Calculated properties

Calculations on intermetallic MoPt (P4/mmm) with r2SCAN yield a density of 15.91 g/cm³, a mean distance to the nearest neighbour of 2.711 Å, a lattice constant a of 2.711 Å, a lattice constant c of 4.135 Å and a mean distance from the Pt site to its 12 nearest neighbours of 2.783 Å. Experiment gives MoPt (phase not stated) a density of 15.7 g/cm³ (approximate).
With r2SCAN+D4, we obtain for Au ([111] axis strained uniaxially by +1.5%) a resistivity times mean free path, ρλ (in the basal plane) of 8.408 10⁻¹⁶ Ω m² and a resistivity times mean free path, ρλ (along c) of 8.508 10⁻¹⁶ Ω m².
Calculations on NaTlTe2 (R-3m) with r2SCAN yield a density of states within about 0.2 eV of the Fermi level of 0.409 states/eV per atom and a mean Fermi velocity of 3.296 10⁵ m/s.
With PBEsol, we obtain for SrHfN2 (strontium hafnium nitride) (R-3m) (in the unit cell of CaHfN2) a lowest optical phonon at the zone centre (negative if imaginary) of 136.2 cm⁻¹.
With r2SCAN, we obtain for AuGeAs (R3m) a hole mass (harmonic mean over directions) of 0.215 m_e.
With PBEsol, we obtain for Ga4InN5 (Immm) a transverse speed of sound in a polycrystal of 4.132 km/s and an elastic Debye temperature of 632.3 K.
Calculations on LuGaO3 (R32) with r2SCAN+D3(BJ)-ATM yield a static dielectric constant of 16.4.
With PBEsol, we obtain for AlGa3SnAs2Se (Cm) a formation energy of -0.26 eV/atom.
Calculations on Se (P4_2/mnm) with rVV10 (remark: doubtful; without LO-TO splitting) yield a highest zone-center phonon frequency of 344 cm-1. As measured, Se (trigonal, P3121) has a highest zone-centre phonon of 233 cm⁻¹ (vibrational spectroscopy).
With MACE-MPA-0 (machine-learned potential), we obtain for Sr2Ca2Mg2AsP3 (Cm) (under +1.5% shear between [001] and [010]) (remark: without LO-TO splitting) a highest zone-center phonon frequency of 311 cm-1.
With HSE06, we obtain for In6N2PAs3 (P3m1) (remark: doubtful: it includes the strain energy of another functional's geometry) a formation energy of -0.02 eV/atom.
With PET-OMat-S (machine-learned potential), we obtain for Sc4SbGaN2 (P-6m2) a lowest optical phonon at the zone centre (negative if imaginary) of 74.16 cm⁻¹.
Calculations on intermetallic Zr2PdAu (P4/mmm) with r2SCAN yield a lowest optical phonon at the zone centre (negative if imaginary) of 54.87 cm⁻¹.
Calculations on AgCuIn2Te4 (silver copper indium telluride) (I-42m) (biaxially strained by +2% in the (001) plane) with PBEsol (remark: without LO-TO splitting) yield a highest zone-center phonon frequency of 170 cm-1.
With DD-RSH-CAM, we obtain for orthorhombic LaTaO4 (biaxially strained by +1.5% in the (100) plane) a computed band gap of 6.30 eV.
With HSE06, we obtain for CaCu2SiSe4 (I-42m) (in the unit cell of CaCu2SiS4) a lowest optical phonon at the zone centre (negative if imaginary) of -48.71 cm⁻¹.